DFT results

Cd<sub>5</sub>MgTe<sub>6</sub> [R3] by PBEsol (remark: doubtful) => static ε<sub>r</sub> 10.6
wurtzite zinc sulphide, biaxial ε<sub>∥</sub> = -1%, (10-10) plane by Stillinger-Weber (force field) => cell volume per atom 19.6 Å³/atom; vs measured: unstrained ZnS (P63mc): volume 19.81 Å³/atom (diffraction)
Ni<sub>5</sub>Pb [R32] by PBEsol => isotropic aggregate V<sub>S</sub> 2.261 km s⁻¹, θ<sub>D</sub>^el 328.8 K
Au<sub>6</sub>HgPd [I4/mmm] by LDA (remark: doubtful: it includes the strain energy of another functional's geometry) => enthalpy of formation -0.05 eV/atom
Co<sub>2</sub>In<sub>3</sub>Ni [P4/mmm] by HSE12s (remark: doubtful) => single-crystal elastic constant C44 55.82 GPa, Poisson's ratio (Hill) 0.303, polycrystalline P-wave velocity 4.161 km s⁻¹, isotropic aggregate V<sub>S</sub> 2.211 km s⁻¹, θ<sub>D</sub>^el 287.6 K
InGa2AlAs4 [R3m] by r2SCAN => cell volume per atom 24.2 Å³/atom
AgAlSe<sub>4</sub>Si [I-4] by r2SCAN (remark: without LO-TO splitting) => top zone-centre optical mode 415 cm⁻¹
C<sub>3</sub>Nb<sub>4</sub>Ta<sub>2</sub> [P3m1] by SevenNet-0 (machine-learned potential) => cell volume per atom 14.2 Å³/atom
CuIn<sub>3</sub>Y [I4mm] by PBEsol (remark: without LO-TO splitting) => top zone-centre optical mode 246 cm⁻¹
BRh<sub>2</sub>RuZr [P4/mmm] by PBEsol => single-crystal elastic constant C33 470.9 GPa, single-crystal elastic constant C44 111.3 GPa, orientationally averaged unscreened plasma frequency 3.705 eV, in-plane Drude plasma frequency 3.294 eV, Drude plasma frequency for light polarized along c 4.414 eV, direction-averaged ρλ 12.82 10⁻¹⁶ Ω m²
magnesium orthovanadate (Mg<sub>3</sub>V<sub>2</sub>O<sub>8</sub>) [R-3m] by PBEsol => lowest zone-center optical phonon frequency (negative if imaginary) 169.4 cm⁻¹, average ε<sub>∞</sub> 3.697, orientationally averaged refractive index in the long-wavelength limit 1.923, birefringence Δn (n<sub>e</sub> − n<sub>o</sub>) 0.047
Al<sub>2</sub>AsIn<sub>3</sub>N<sub>2</sub>P<sub>2</sub> [Cm] by SG4 => cell volume per atom 18.9 Å³/atom
CsRbCd2As2 [P4mm] by r2SCAN => average electron effective mass 0.23 mₑ
K<sub>2</sub>NaS<sub>2</sub>SbSe<sub>2</sub> [Fmm2] by WC (remark: doubtful: it includes the strain energy of another functional's geometry) => enthalpy of formation -0.83 eV/atom
Mg3Zn3GeO8 [C2/m] by LDA (remark: doubtful: it includes the strain energy of another functional's geometry) => ΔH<sub>mix</sub> relative to Mg<sub>6</sub>GeO<sub>8</sub> (Fm-3m) and Zn<sub>6</sub>GeO<sub>8</sub> (Fm-3m) -4.570 meV per atom
Ge<sub>2</sub>NiPd [Pmc2<sub>1</sub>] by r2SCAN => enthalpy of formation -0.33 eV/atom
chalcopyrite CuGaS2 [I-42d] by LDA => cell volume per atom 18.0 Å³/atom; vs measured: volume 18.72 Å³/atom (diffraction)
HfN<sub>2</sub>Ti<sub>3</sub>Zr<sub>4</sub> [Fmmm] by PET-MAD-S 1.6 (machine-learned potential) => enthalpy of formation -0.75 eV/atom
anticotunnite lithia, under uniaxial strain of +1% in the [010] direction by HISS => computed minimum vertical band gap 8.505 eV
tungsten dioxide (WO<sub>2</sub>) [Fm-3m], external pressure of 15 GPa by PBEsol => mean density of states in a window of roughly ±0.2 eV centred on E<sub>F</sub> 1.316 states/eV per atom, average electron speed at the Fermi level 2.225 10⁵ m/s
KIrS2 [R-3m] by PET-OMat-S (machine-learned potential) => lowest zone-center optical phonon frequency (negative if imaginary) -82.06 cm⁻¹
AlAs<sub>3</sub>In<sub>3</sub>Sb [Pm] by PET-OMat-S (machine-learned potential) => enthalpy of formation -0.22 eV/atom
AlH<sub>3</sub>K<sub>3</sub>Sb<sub>3</sub>Sc<sub>2</sub> [R3], at the lattice parameters of Rb<sub>3</sub>Sc<sub>2</sub>AlSb<sub>3</sub>H<sub>3</sub> by PBEsol => computed minimum vertical band gap 1.507 eV
Al<sub>2</sub>SiTe [I-42d], [001], [100] shear strain component = +2.25% by r2SCAN (remark: without LO-TO splitting) => top zone-centre optical mode 470 cm⁻¹